First-principles data

Ba2TiSnO6 (P4/mmm), +2% biaxial strain in the (110) plane / rigid-ion Morse (force field) / E_strained − E_unstrained 7.743 meV atom⁻¹ / mean in-plane stress (negative in compression) 4.476 GPa
3C-SiC (F-43m), -0.5% biaxial strain in the (001) plane / GGA-PBEsol / atomic volume 10 Å³/atom; vs measured: unstrained SiC (F-43m): volume 10.35 Å³/atom (diffraction)